DFT results

According to SevenNet-0 (machine-learned potential), a silicon-on-arsenic substitution in In2PAs [P-4m2, No. 115] (1/8 substitution) has an energy of substitution of 1.0 eV.
According to r2SCAN, a neutral O vacancy (site 5 of 5) in BaTiO3 [C2221] (30-atom cell) has a M_tot per cell of 1.979 μ_B and a maximum site-projected spin moment of 0.327 μ_B.
According to MACE-MPA-0 (machine-learned potential), the (11-20) surface of ferroelectric LiTaO3 [R3c] (5.1 Å film) has a surface energy of 0.9 J/m^2.
According to HSE06@PBE, ZnMgO2(11-20) [P3m1, No. 156] (thickness t = 9.9 Å) has an ionization energy of 7.3 eV.
At the HSE06@PBE level, Zn2SSe [Cm] shows a computed band-gap energy of 2.8 eV.
According to PBE, CoIr [R-3m, No. 166] (biaxially strained by -1.5% in the (0001) plane ({111} in cubic notation)) (remark: not the ground state) has an electronic density of states near the Fermi level (within about 0.4 eV) of 1.381 states/eV per atom, a near-EF spin polarization of -12.82 % and a maximum site-projected spin moment of 1.448 μ_B.
At the r²SCAN+D3(BJ) level, Ga3InN4(0 1 0) [Cm, No. 8] (thickness t = 4.9 Å) shows a computed Eg^dir of 1.237 eV. Measurements on In0.25Ga0.75N (alloy, wurtzite, P63mc) find a band gap of 2.71 eV (film, spectroscopic ellipsometry).
According to PBE+D3(BJ), Na2BrCl(1 1 0) [P4/mmm, No. 123] (thickness t = 11.5 Å) (remark: doubtful: it includes the strain energy of another functional's geometry) has a surface energy of 0.3 J/m^2.
At the PBE+U level, anatase titanium(IV) oxide(1 1 0) (thickness t = 6.7 Å) shows a conduction band minimum below the vacuum level of 3.6 eV. Measurements on TiO2 (anatase, I41/amd) find an electron affinity of 3.9 eV.
At the r2SCAN level, Sb4Se3Te3 [Pm, No. 6] (remark: doubtful: the gap is so narrow that the bands may be inverted) shows a directionally averaged hole effective mass (harmonic mean) of 0.067 m_0.
According to LDA, tetragonal plumbous oxide has a mean atomic volume of 19 A^3/atom. In the lab, it shows a volume of 19.64 Å³/atom (2 K, diffraction).
According to r2SCAN, a silver-on-silicon substitution in GeSiO4 [C2221, No. 20] (1/4 substitution) (remark: doubtful: it includes the strain energy of another functional's geometry) has an energy of substitution of 11.7 eV.